crystal & symmetry & theory & result & measured \\
\hline
orthorhombic Ba$_4$As$_2$O & Cmce & DD-r2SCANH with spin-orbit coupling & computed E$_{gap}$ 1.6 eV & - \\
tetragonal FePt$_5$Si & P4/mmm & DFT (r2SCAN) & heat of formation -0.5 eV atom⁻¹ & - \\
SrAu2GeSe4 & I222 & HSE06, on r2SCAN+rVV10's cells & dE_g/dP (HSE06) -226.2 meV per GPa & - \\
Li2ZrF6 & P-31m & r2SCAN0 & average volume per atom 11 Å3/atom & volume = 11.12 Å³/atom (diffraction) \\
NaB3CN2 & Cmcm & DFT (r2SCAN) & G 73 GPa; modulus of elasticity 179 GPa & - \\
Sr2Cu9Ga8 & R-3m & DFT (r2SCAN) & average volume per atom 15 Å3/atom & - \\
monoclinic TlCr$_4$VS$_8$ & Cm & DFT (r2SCAN) & heat of formation -1.0 eV atom⁻¹ & - \\
RhPtZn2 & Fm-3m & DFT (PBE) & G 69.2 GPa; modulus of elasticity 184 GPa & - \\